Calculations on CdAs2O6 (space group P-31m) (+1% (0001) biaxial strain) with GGA-PBEsol yield a lowest ω_opt(Γ) (< 0 if imaginary) of 130.0 1/cm, an orientationally averaged electronic relative permittivity ε_r,∞ of 4.270, a polarization-averaged long-wavelength refractive index of 2.066 and a birefringence (n_e − n_o) of -0.176. Calculations on Li2V6TlO12 (space group P-3) with r²SCAN yield a total magnetic moment per atom of 0.43 μ_B/atom. Calculations on WTi3O8 (space group P2/m) ([010], [001] shear strain component = +2.25%) with r²SCAN (remark: doubtful) yield a density of states within about 0.4 eV of the Fermi energy of 0.388 states/eV per atom. Calculations on LaScAlN3 (space group P3m1) with r²SCAN yield a mass per unit volume of 5.629 g/cm3, a mean NN distance of 2.267 Å, a lattice constant a of 3.266 Å, a lattice constant c of 8.077 Å and an average nearest-neighbor distance at the 6-coordinate La site of 2.509 Å. With r²SCAN, we obtain for ordered Zr0.5Ti0.5Si (space group Pmmm) (under 12 GPa) a density of states within about 0.2 eV of the Fermi energy of 0.430 states/eV per atom and a mean Fermi speed of 5.740 10⁵ m/s. Calculations on a sheet of Mo2SSe3 (+1% uniaxial strain in its plane, at right angles to a shortest lattice vector) with r²SCAN yield a calculated min. direct gap of 1.677 eV. Calculations on HfZrCN (space group P-6m2) (-3% (0001) biaxial strain) with GGA-PBE yield a (0001) out-of-plane strain of 1.241 %. Experiment gives Ge2N2O (Cmc21) a volume of 13.68 Å³/atom (diffraction). With GGA-PBEsol, we obtain for Ge2N2O (space group Cmc2_1) an atomic volume of 13.9 Å³/atom. With LDA, we obtain for Hf3Zr3SiC2N3 (space group Cm) (+1.6% (001) biaxial strain) a calculated electronic band gap of 0.00 eV. In the lab, Sb (Pm-3m) shows a volume of 31.55 Å³/atom (diffraction). Calculations on simple cubic Sb with PBE+D3(BJ) yield an atomic volume of 28.5 Å³/atom. Calculations on ScInCrO5 (space group Cmc2_1) with r²SCAN yield a maximum local spin moment of 2.120 μB. Experiment gives K2PtC2 (P-3m1) a highest zone-centre phonon of 1840 cm⁻¹ (powder, Raman). With LDA, we obtain for K2PtC2 (space group P-3m1) (remark: without LO-TO splitting) a maximum zone-center phonon frequency (no LO-TO splitting) of 1817 1/cm. Calculations on CoAgCu (space group P3m1) (-4.5% biaxial strain in the (0001) plane) with EAM (force field) yield an atomic volume of 12.9 Å³/atom. With PW91, we obtain for BaLa2TiO6 (space group R32) (under 8 GPa) a calculated min. direct gap of 2.216 eV. Calculations on Cs4RhCuC4 (space group P-3m1) (+3% (11-20) biaxial strain) with vdW-DF (remark: doubtful) yield a directionally averaged hole effective mass (harmonic mean) of 5.334 m_e. In experiments on CsBr (Pm-3m), the static permittivity is 6.5. Calculations on rock-salt CsBr (space group Fm-3m) with LDA yield a static dielectric constant of 5.2. With Stillinger-Weber (force field), we obtain for Hg2ZnTe3 (space group C2) (+1% uniaxial strain along [100], other dimensions held) (remark: doubtful: it relaxed to a cell whose proportions differ from the given one's by over 8%) a longitudinal stress in uniaxial tension (+) or compression (−) of -0.696 GPa. When CuGaO2 (delafossite, R-3m) is measured, the bulk modulus is 202 GPa (powder). Calculations on beta-CuGaO2 with SevenNet-0+D3(BJ) (machine-learned potential) yield a K_0 of 101 GPa. Calculations on H2HfWO6 (space group R-3) with GGA-PBE yield a formation energy of -1.92 eV/atom. Calculations on ordered Sn0.25Si0.75 (space group R-3m) (at the lattice parameters of GeSi3) with revTPSS yield a calculated electronic band gap of 0.00 eV. Calculations on Li2CdZnP2 (space group R3m) (+2% biaxial strain in the (0001) plane) with rSCAN yield a calculated electronic band gap of 1.33 eV. With MS2, we obtain for a 2D sheet of ZrReSe4 a density of states within about 0.2 eV of the Fermi energy of 0.320 states/eV per atom. Calculations on YGa2AlN4 (space group Pm) (+1.6% biaxial strain in the (001) plane) with GGA-PBEsol yield an atomic volume of 12.8 Å³/atom. Calculations on fluorite-type Al2Cu with LDA yield a density of states within about 0.2 eV of the Fermi energy of 0.273 states/eV per atom and a mean Fermi speed of 11.66 10⁵ m/s. With GGA-PBE, we obtain for In2GaV2Sb5 (space group Imm2) a mass per unit volume of 5.167 g/cm3, a mean NN distance of 2.717 Å, a lattice constant a of 4.540 Å, a cell parameter along the b axis of 22.62 Å, a lattice constant c of 6.321 Å and an average nearest-neighbor distance at the 4-coordinate V site of 2.683 Å. Calculations on TiW (space group Cmmm) (-2% (001) biaxial strain) with GGA-PBEsol (remark: doubtful) yield an elastic strain energy of 12.95 meV per atom. With PET-OMat-S (machine-learned potential), we obtain for CdHg2Zn5Te8 (space group Pm) a lowest ω_opt(Γ) (< 0 if imaginary) of 16.62 1/cm. Calculations on Pb3S2Se (space group P-3m1) with PET-MAD-S 1.6 (machine-learned potential) (remark: without LO-TO splitting) yield a maximum zone-center phonon frequency (no LO-TO splitting) of 224 1/cm. Calculations on In2TeS (space group R-3m) with PET-OMAD-S (machine-learned potential) (remark: without LO-TO splitting) yield a maximum zone-center phonon frequency (no LO-TO splitting) of 144 1/cm. With PET-OMAD-S (machine-learned potential), we obtain for Na4MgAu (space group I422) an atomic volume of 27.6 Å³/atom. Calculations on ordered Sn0.25Ge0.75Se0.75Te0.25 (space group Pm) with rev-vdW-DF2 yield a distance from tellurium to the closest atom in its first coordination shell of 2.795 Å and a distance from tellurium to the furthest atom in its first coordination sphere of 3.378 Å. With GGA-PBE, we obtain for Sn3Si3C2Ge4 (space group Pmm2) (remark: doubtful: it includes the strain energy of another functional's geometry) a formation energy of 0.42 eV/atom.